Calculated properties

Crystal & Space group & Case & lab value & Method & Remark & Highest Γ-point phonon frequency [cm⁻¹] \\
\hline
intermetallic Mn$_{2}$FeRu & #25 & at 4 GPa & - & DFT-r2SCAN & without LO-TO splitting & 286 \\
calcium magnesium cadmium oxide (CaMg$_{2}$CdO$_{4}$) & #65 & +3% biaxial strain in the (001) plane & - & DFT-PBEsol & without LO-TO splitting & 538 \\
intermetallic V$_{4}$Ni & #12 & +3% biaxial strain in the (001) plane & - & MEAM (force field) & without LO-TO splitting & 282 \\
Ga$_{5}$N$_{2}$As$_{3}$ & #44 & on the lattice of Ga5N2P3 & - & PET-OMAD-S (machine-learned potential) & without LO-TO splitting & 581 \\
ZnO & F-43m & -2.4% uniaxial strain along [110] & ZnO (P63mc): highest zone-centre phonon 552 cm⁻¹ (the silent B1 mode, at 10 K, by inelastic neutron scattering, on a single crystal) & DFT-PBEsol & without LO-TO splitting & 403 \\
φ-AgIn2 & I4/mcm & at 2 GPa & - & DFT-r2SCAN & without LO-TO splitting & 176 \\
Mo2N & R-3m & - & - & DFT-r2SCAN & without LO-TO splitting & 625 \\
Sn$_{3}$GeO$_{8}$ & #12 & - & - & DFT-PBEsol & without LO-TO splitting & 751 \\